Calculated properties

delta-tungsten mononitride
functional: GGA-PBE
bulk modulus: 376 GPa
expt.: bulk modulus = 383 GPa

TiNiSi (F-43m)
functional: GGA-PBEsol
bulk modulus: 170 GPa

Heusler AlPd2Hf, at 16 GPa
functional: GGA-PBEsol
bulk modulus: 245 GPa

layered RhLiO2
functional: GGA-PBEsol
bulk modulus: 132 GPa

rock-salt ScBi (Fm-3m)
functional: PET-OMAD-S (machine-learned potential)
bulk modulus: 59 GPa

TiNbMoRu (F-43m)
functional: SevenNet-0 (machine-learned potential)
bulk modulus: 214 GPa

L10 PtPd
functional: GGA-PBEsol
bulk modulus: 252 GPa

AgRuTa2 (I4/mmm)
functional: PET-OMAD-S (machine-learned potential)
bulk modulus: 216 GPa

D022 Ni3Ta (I4/mmm)
functional: PET-OMat-S (machine-learned potential)
bulk modulus: 225 GPa

L12 scandium trialuminide (Pm-3m), at 20 GPa
functional: GGA-PBEsol
bulk modulus: 166 GPa
expt.: ScAl3 (L1_2, Pm-3m) at ambient pressure: bulk modulus = 99 GPa (298 K)

sphalerite-type cadmium telluride
functional: GGA-PBE
bulk modulus: 36 GPa
expt.: bulk modulus = 42.4 GPa (cubic, 298 K)

SnSi3 (P-4m2)
functional: GGA-PBEsol
bulk modulus: 76 GPa

AgAl (P63/mmc)
functional: GGA-PBEsol
bulk modulus: 105 GPa

MnP-type platinum silicide
functional: GGA-PBEsol
bulk modulus: 197 GPa

MoWCGe (P3m1)
functional: MACE-MPA-0 (machine-learned potential)
bulk modulus: 217 GPa

lanthanum scandate (LaScO3) (P-6m2)
functional: PET-OMat-S (machine-learned potential)
bulk modulus: 108 GPa

CuAu-ordered AlGaAs2 (P-4m2)
functional: GGA-PBEsol
bulk modulus: 71 GPa

silver chloride (AgCl) (P6_3mc)
functional: GGA-PBEsol
bulk modulus: 39 GPa
expt.: AgCl (Fm-3m): bulk modulus = 44.1 GPa

PdRu (P4/mmm)
functional: PET-OMAD-S (machine-learned potential)
bulk modulus: 262 GPa

MoWTaN3 (P3m1)
functional: SevenNet-0 (machine-learned potential)
bulk modulus: 363 GPa

CuRuTa2 (I4/mmm)
functional: GGA-PBEsol
bulk modulus: 234 GPa

Ba2TeSe (P4/mmm)
functional: GGA-PBEsol
bulk modulus: 36 GPa

c-boron nitride
functional: GGA-PBE
bulk modulus: 374 GPa
expt.: bulk modulus = 400 GPa (zinc blende, 300 K)

fluorite-type barium fluoride
functional: PET-OMAD-S (machine-learned potential)
bulk modulus: 63 GPa
expt.: bulk modulus = 55.5 GPa (single crystal, 295 K, from single-crystal elastic constants)

zinc silicon nitride (ZnSiN2) (R3m)
functional: GGA-PBEsol
bulk modulus: 187 GPa

CoRuAl2 (P4/mmm), 1 + 1 superlattice
functional: GGA-PBEsol
bulk modulus: 203 GPa

Pb2TeSe (P4/mmm)
functional: PET-OMAD-S (machine-learned potential)
bulk modulus: 44 GPa

aluminum nitride (AlN) (F-43m)
functional: LDA
bulk modulus: 211 GPa
expt.: AlN (wurtzite, P63mc): bulk modulus = 220 GPa

rutile zinc fluoride
functional: GGA-PBEsol
bulk modulus: 112 GPa
expt.: bulk modulus = 105.2 GPa (adiabatic)

delafossite CuInO2 (R-3m)
functional: GGA-PBEsol
bulk modulus: 137 GPa

rock-salt CsBr (Fm-3m)
functional: GGA-PBE
bulk modulus: 10 GPa
expt.: CsBr (Pm-3m): bulk modulus = 15.8 GPa (295 K, average of room-temperature measurements in Landolt-Börnstein)

ScNaS2 (R-3m)
functional: GGA-PBEsol
bulk modulus: 56 GPa